Within DFT (r2SCAN), U2OsSi (I4/mmm) is found to have a highest magnetic moment on any atom of 0.93 μ_B, a saturation magnetic polarisation Js of 0.00 T and an absolute spin polarisation at the Fermi level of 0.0 %.

Within DFT-PBE, SmCrO3 (R-3c) (remark: 4f moments left out) is found to have a highest magnetic moment on any atom of 2.23 μ_B, a saturation magnetic polarisation Js of 0.00 T and a lowest energy among non-FM spin configurations, referenced to FM of -84 meV per magnetic atom.

CoYC (P4_2/mmc, tetragonal) was studied in DFT-PBEsol (remark: the magnetic order is undecided), where its highest magnetic moment on any atom equals 0.33 μ_B, its saturation magnetic polarisation Js equals 0.09 T, its absolute spin polarisation at the Fermi level equals 36 % and its lowest energy among non-FM spin configurations, referenced to FM equals -2 meV per magnetic atom.

CoTcZr2 (Fm-3m, cubic) was studied in DFT (r2SCAN), where its highest magnetic moment on any atom equals 1.37 μ_B, its saturation magnetic polarisation Js equals 0.00 T, its absolute spin polarisation at the Fermi level equals 0.0 % and its lowest energy among non-FM spin configurations, referenced to FM equals -62 meV per magnetic atom.

TcMnF6 (R-3, rhombohedral) was studied in DFT (r2SCAN), where its highest magnetic moment on any atom equals 4.18 μ_B, its saturation magnetic polarisation Js equals 0.21 T and its lowest energy among non-FM spin configurations, referenced to FM equals -49 meV per magnetic atom.

Al4MoTi4 (P4/mmm, tetragonal) was studied in DFT (r2SCAN), where its highest magnetic moment on any atom equals 0.38 μ_B, its saturation magnetic polarisation Js equals 0.00 T, its absolute spin polarisation at the Fermi level equals 0.0 % and its lowest energy among non-FM spin configurations, referenced to FM equals -4 meV per magnetic atom.

Within DFT (r2SCAN), Rh2Ba7O11 (I4/mmm, tetragonal) (remark: the magnetic order is undecided) is found to have a highest magnetic moment on any atom of 0.57 μ_B, a saturation magnetic polarisation Js of 0.00 T, an absolute spin polarisation at the Fermi level of 0.0 % and a lowest energy among non-FM spin configurations, referenced to FM of 0.0 meV per magnetic atom.

Within DFT (r2SCAN), Mn5Cl6 (P-31m, trigonal) is found to have a highest magnetic moment on any atom of 4.72 μ_B, a saturation magnetic polarisation Js of 0.16 T and a lowest energy among non-FM spin configurations, referenced to FM of -115 meV per magnetic atom.

Within r²SCAN+rVV10, V5F12 (P2, monoclinic) (remark: the magnetic order is undecided) is found to have a highest magnetic moment on any atom of 2.19 μ_B, a saturation magnetic polarisation Js of 0.17 T, an absolute spin polarisation at the Fermi level of 33 % and a lowest energy among non-FM spin configurations, referenced to FM of -28.3 meV per magnetic atom.

Within r²SCAN+U, VF3 (Fd-3m) is found to have a highest magnetic moment on any atom of 1.54 μ_B, a saturation magnetic polarisation Js of 0.33 T and a lowest energy among non-FM spin configurations, referenced to FM of 7 meV per magnetic atom.

NbFeO4 (P-42_1m, tetragonal) was studied in r²SCAN+U, where its highest magnetic moment on any atom equals 3.99 μ_B, its saturation magnetic polarisation Js equals 0.00 T and its lowest energy among non-FM spin configurations, referenced to FM equals -90 meV per magnetic atom.

Mn2Li6O5 (P-1, triclinic) was studied in DFT (r2SCAN), where its highest magnetic moment on any atom equals 3.77 μ_B, its saturation magnetic polarisation Js equals 0.00 T and its lowest energy among non-FM spin configurations, referenced to FM equals -195 meV per magnetic atom.

NiAs-type CrSe (P6_3/mmc, hexagonal) was studied in DFT (r2SCAN), where its highest magnetic moment on any atom equals 3.71 μ_B, its saturation magnetic polarisation Js equals 1.21 T, its absolute spin polarisation at the Fermi level equals 100 % and its lowest energy among non-FM spin configurations, referenced to FM equals 26.8 meV per magnetic atom. In experiments on CrSe (P63/mmc), the ordered moment is 2.9 μB (powder, for Cr, in the basal plane, neutron diffraction).

Ir2NiScB (P4/mbm, tetragonal) was studied in DFT (r2SCAN), where its highest magnetic moment on any atom equals 0.95 μ_B, its saturation magnetic polarisation Js equals 0.17 T, its absolute spin polarisation at the Fermi level equals 1 % and its lowest energy among non-FM spin configurations, referenced to FM equals 24 meV per magnetic atom.

Within r²SCAN+rVV10, MnCaSi (P4/nmm, tetragonal) is found to have a highest magnetic moment on any atom of 3.73 μ_B, a saturation magnetic polarisation Js of 0.00 T and a lowest energy among non-FM spin configurations, referenced to FM of -299.3 meV per magnetic atom. In experiments on it, the ordered moment is 2.84 μB (powder, for Mn, neutron diffraction).

Th8UP (I4/mmm) was studied in DFT (r2SCAN), where its highest magnetic moment on any atom equals 2.20 μ_B, its saturation magnetic polarisation Js equals 0.12 T, its absolute spin polarisation at the Fermi level equals 5 % and its lowest energy among non-FM spin configurations, referenced to FM equals 8 meV per magnetic atom.

TlFeAs (P4/nmm, tetragonal) was studied in r²SCAN+rVV10, where its highest magnetic moment on any atom equals 2.84 μ_B, its saturation magnetic polarisation Js equals 0.00 T, its absolute spin polarisation at the Fermi level equals 0.0 % and its lowest energy among non-FM spin configurations, referenced to FM equals -171.1 meV per magnetic atom.

TaTi2C2 (P6_3/mmc, hexagonal) was studied in DFT (r2SCAN), where its highest magnetic moment on any atom equals 0.17 μ_B, its saturation magnetic polarisation Js equals 0.13 T, its absolute spin polarisation at the Fermi level equals 12 % and its lowest energy among non-FM spin configurations, referenced to FM equals 18 meV per magnetic atom.

Within DFT (r2SCAN), NiAs-type MnSe (P6_3/mmc, hexagonal) is found to have a highest magnetic moment on any atom of 4.33 μ_B, a saturation magnetic polarisation Js of 0.00 T and a lowest energy among non-FM spin configurations, referenced to FM of -178.7 meV per magnetic atom.

Within DFT-PBE, CuO (P4_2/m, tetragonal) is found to have a highest magnetic moment on any atom of 0.37 μ_B, a saturation magnetic polarisation Js of 0.05 T, an absolute spin polarisation at the Fermi level of 7 % and a lowest energy among non-FM spin configurations, referenced to FM of 9 meV per magnetic atom. Experimentally, CuO (monoclinic, C2/c) has an ordered moment of 0.6 μB (for Cu).

Within r²SCAN+rVV10, Mn2SnSe4 (Cmmm) is found to have a highest magnetic moment on any atom of 4.35 μ_B, a saturation magnetic polarisation Js of 0.00 T, an absolute spin polarisation at the Fermi level of 0.0 % and a lowest energy among non-FM spin configurations, referenced to FM of -68 meV per magnetic atom.

LiMn2Zn2P3 (Cm) was studied in r²SCAN+rVV10, where its highest magnetic moment on any atom equals 3.82 μ_B, its saturation magnetic polarisation Js equals 0.00 T and its lowest energy among non-FM spin configurations, referenced to FM equals -372 meV per magnetic atom.

Ni4CoRe (P-6, hexagonal) was studied in DFT (r2SCAN), where its highest magnetic moment on any atom equals 1.60 μ_B, its saturation magnetic polarisation Js equals 0.00 T, its absolute spin polarisation at the Fermi level equals 0.0 % and its lowest energy among non-FM spin configurations, referenced to FM equals -36.9 meV per magnetic atom.

Within DFT-PBE, CsMn2Sb2 (I4/mmm) is found to have a highest magnetic moment on any atom of 3.60 μ_B, a saturation magnetic polarisation Js of 0.00 T, an absolute spin polarisation at the Fermi level of 0.0 % and a lowest energy among non-FM spin configurations, referenced to FM of -178 meV per magnetic atom.